Computed values

Task: estimate the r2SCAN+rVV10 result for tetragonal CuGa3Sb2Te2 in P-4m2.
Answer: calculated electronic band gap 0.21 eV

Task: estimate the hybrid DFT (HSE06) result for hexagonal SrSiTeO6 in P-6c2.
Answer: calculated electronic band gap 5.32 eV

Task: estimate the hybrid DFT (HSE06) result for orthorhombic Cs2Pb2I2Cl3Br in Amm2 (shear strain of +3.6% between the [100] and [001] directions).
Answer: calculated electronic band gap 2.38 eV

As measured, ZrIrSb (F-43m) has an optical gap of 1.9 eV (diffuse reflectance).
Q: What does DFT (r2SCAN) give for cubic ZrIrSb in F-43m?
A: The calculated electronic band gap is 1.69 eV.

Q: What does optPBE-vdW give for triclinic HgIn2SeTe3 in P1?
A: The calculated electronic band gap is 0.41 eV.

Q: What does WC give for Sc3SiC in Pm-3m?
A: The calculated electronic band gap is 0.00 eV.

Q: What does optB88-vdW give for rhombohedral InGa6P7 in R3m (at 6 gigapascals)?
A: The calculated electronic band gap is 1.14 eV.

Task: estimate the r2SCANh result for NaHS in Cmcm.
Answer: calculated electronic band gap 4.37 eV